Within PBEsol, Ba2TlSbO6 in I4/m (remark: doubtful) is found to have an ε_∞ (isotropic average) of 6.121 and a directionally averaged long-wavelength refractive index of 2.474. zinc-blende cadmium(II) selenide was studied in OFR2, where its cell volume per atom equals 28 A^3/atom. In experiments on CdSe (P63mc), the volume is 28.05 Å³/atom (diffraction). CaAg3Zn2 in Cmmm was studied in optB88-vdW, where its density of states within about 0.2 eV of the Fermi energy equals 0.422 states/eV per atom. cubic Ti3Ge in Pm-3m was studied in HSE06, where its cell volume per atom equals 16 A^3/atom.